4H-gallium selenide / PBE+D3(BJ) / atomic volume 24.6 Å³ per atom; vs expt.: volume = 24.41 Å³/atom (diffraction)
ordered Sc0.5Al0.5N (Cm) / r2SCAN (remark: doubtful: it includes the strain energy of another functional's geometry) / E − E(P3m1 ordering) -25.86 meV per atom
Li2CoTiO4 (C2/m) / LDA+U / magnetic moment per atom 0.38 μB/atom
manganese distannide (MnSn2) (I4/mcm), (100) in-plane biaxial strain of -0.75% / PBEsol (remark: doubtful) / ΔE vs. the undeformed cell 1.542 meV per atom
V10BSi6 (P-31m) / PBE / atomic volume 12.6 Å³ per atom
Ge3Sn8C3 (Cm) / PBE / atomic volume 24.3 Å³ per atom
SnCd3Br8 (P-6m2) / LDA / lowest optical-branch frequency at the BZ center (negative for an imaginary mode) -39.41 1/cm
NaAgLi2H8N4 (C2), [001] axis strained by +3.6%, remaining dimensions unchanged / GLLB-SC / calculated energy gap 4.59 eV